Computed values

We ran r2SCAN+rVV10 on BaKPb$_6$ (space group No. 225) and found that its volume per atom is 31.8 Å^3/atom. We ran r2SCAN+rVV10 on CsI$_3$Th (space group No. 44) and found that its volume per atom is 44.9 Å^3/atom. When NaO$_6$W$_2$ (space group No. 123) is calculated with DFT-r2SCAN, the volume per atom is 12.5 Å^3/atom. When lithium metaborate (space group No. 33) is calculated with DFT-r2SCAN, the volume per atom is 9.4 Å^3/atom. Experimentally, LiBO2 (P21/c) has a volume of 9.26 Å³/atom (diffraction). We ran r2SCAN+rVV10 on Cs$_2$F$_4$Pd (space group No. 123) and found that its volume per atom is 23.7 Å^3/atom. When Ba3FeO5 (space group I4/mcm) is calculated with DFT-r2SCAN, the volume per atom is 17.2 Å^3/atom. We ran DFT-r2SCAN on H$_2$O$_4$Os (space group No. 14) and found that its volume per atom is 9.5 Å^3/atom. We ran DFT-r2SCAN on B$_2$BaO$_6$Si (space group No. 14) and found that its volume per atom is 11.3 Å^3/atom. We ran DFT-PBE on HfZrRe4 (space group P-3m1) and found that its volume per atom is 17.4 Å^3/atom. When Bi$_4$O$_{12}$Tl$_3$ (space group No. 146) is calculated with DFT-r2SCAN, the volume per atom is 14.7 Å^3/atom. We ran DFT-PBE on AuSiY (space group No. 186) and found that its volume per atom is 20.8 Å^3/atom. In experiments on it, the volume is 20.03 Å³/atom (diffraction). We ran DFT-r2SCAN on Ir$_3$LiY$_2$ (space group No. 194) and found that its volume per atom is 17.4 Å^3/atom. When ErPtSb (space group F-43m) is calculated with r2SCAN+rVV10, the volume per atom is 23.0 Å^3/atom. We ran r2SCAN+U on Li2MnTiO4 (space group I-4m2) and found that its volume per atom is 9.6 Å^3/atom. When CuPZr$_2$ (space group No. 11) is calculated with DFT-r2SCAN, the volume per atom is 17.1 Å^3/atom. We ran DFT-PBE on HfIrGe (space group Pnma) and found that its volume per atom is 16.8 Å^3/atom. When LiSn (space group No. 227) is calculated with DFT-r2SCAN, the volume per atom is 23.1 Å^3/atom. Experiment gives LiSn (P2/m) a volume of 20.53 Å³/atom (diffraction). We ran DFT-PBE on Au$_2$HgI$_4$ (space group No. 88) and found that its volume per atom is 107.1 Å^3/atom. We ran DFT-r2SCAN on CrRb$_4$Se$_3$ (space group No. 9) and found that its volume per atom is 37.9 Å^3/atom. When MgMn2Sb2 (space group P42/nmc) is calculated with r2SCAN+rVV10, the volume per atom is 26.5 Å^3/atom. We ran DFT-r2SCAN on CaLi$_2$O$_4$Ti (space group No. 31) and found that its volume per atom is 11.8 Å^3/atom. When PdSe2Cl6 (space group P-1) is calculated with r2SCAN+rVV10, the volume per atom is 26.1 Å^3/atom. In experiments on PdSe2Cl6 (C2/c), the volume is 26.91 Å³/atom (diffraction). When LaPd$_6$Y (space group No. 123) is calculated with DFT-r2SCAN, the volume per atom is 17.9 Å^3/atom. When F$_6$Fe$_2$Mg (space group No. 2) is calculated with r2SCAN+U, the volume per atom is 11.7 Å^3/atom.